Al₆NbTa [Cmmm, orthorhombic] | DFT-PBEsol | volume: 15.6 Å³ per atom
zinc-blende cadmium(II) telluride, +1.5% biaxial strain parallel to (001) | PET-OMAD-S+D3(BJ) (machine-learned potential) | mean lattice thermal conductivity at 300 K: 5.878 W/(m K) | lattice thermal conductivity across the c axis at 300 K: 5.934 W/(m K) | lattice thermal conductivity along the c axis at 300 K: 5.768 W/(m K) | mean lattice thermal conductivity at 300 K with a single isotope of each element: 6.031 W/(m K) [measured: unstrained CdTe (F-43m): thermal conductivity = 7.5 W/(m K) (300 K); unstrained CdTe (sphalerite, F-43m): thermal conductivity = 5.85 W/(m K) (300 K)]
CuAu-I AlAs₂Ga | DFT-PBEsol (remark: without LO-TO splitting) | top optical phonon: 367 cm⁻¹
GaGeHSr [P3m1, trigonal], +3% biaxial strain parallel to (0001) | DFT-PBEsol | elastic Debye temperature: 337.1 K
C₂Hf₂NTa [P3̄m1, trigonal] | SevenNet-l3i5 (machine-learned potential) | elastic constant C44: 152.9 GPa | Poisson's ratio (Hill average): 0.280 | longitudinal speed of sound in a polycrystal: 5.801 km/s | transverse speed of sound in a polycrystal: 3.208 km/s | elastic Debye temperature: 466.8 K
AlGaP₂ [P4̄m2, tetragonal] | DFT-PBEsol | density: 3.251 g/cm³ | mean distance to the nearest neighbour: 2.361 Å | lattice constant a: 3.856 Å | lattice constant c: 5.448 Å | mean distance from the P site to its 4 nearest neighbours: 2.361 Å
LiGaSe2 [I-42d] | PET-OMAD-S (machine-learned potential) | elastic constant C44: 25.16 GPa | Poisson's ratio (Hill average): 0.308 | longitudinal speed of sound in a polycrystal: 3.743 km/s | transverse speed of sound in a polycrystal: 1.971 km/s | elastic Debye temperature: 230.7 K
GeSi₂Sn [Pmm2, orthorhombic] | DFT-PBEsol | shear modulus (Hill average): 44.35 GPa | Young's modulus (Hill average): 110.1 GPa | Poisson's ratio (Hill average): 0.241 | Vickers hardness (empirical estimate): 6.696 GPa | longitudinal speed of sound in a polycrystal: 5.493 km/s | transverse speed of sound in a polycrystal: 3.208 km/s
Zr2P2S [P-3m1] | PET-MAD-S 1.6 (machine-learned potential) | lowest optical phonon at the zone centre (negative if imaginary): 11.21 cm⁻¹
zinc-blende ZnSe [F4̄3m, cubic], -2% biaxial strain parallel to (001) | MACE-MPA-0 (machine-learned potential) | energy relative to the unstrained cell: 4.270 meV/atom | mean in-plane stress, positive in tension: -1.461 GPa
C₂HfSi [R3m, rhombohedral], [0001] axis strained by +2%, remaining dimensions unchanged | MACE-MPA-0 (machine-learned potential) | energy relative to the unstrained cell: 4.388 meV/atom | uniaxial stress, positive in tension: 5.000 GPa
NiCuGa [P3m1], on the lattice of NiCuAl | DFT-PBEsol | mean distance to the nearest neighbour: 2.458 Å | mean distance from the Ga site to its 12 nearest neighbours: 2.579 Å